{"formula": "LiSi2N3", "sg": "Cmc21", "xc": "QSGW with the vertex", "band gap by QSGW with the vertex [eV]": 7.87, "least direct gap by QSGW with the vertex [eV]": 8.28, "measured": "optical gap = 6.4 eV (the energy of exciton creation, at an unstated temperature, by diffuse reflectance)"}
{"formula": "scandium tantalum germanide ScTa6Ge", "sg": "Cmcm", "xc": "r²SCAN", "calculated band gap [eV]": 0.00}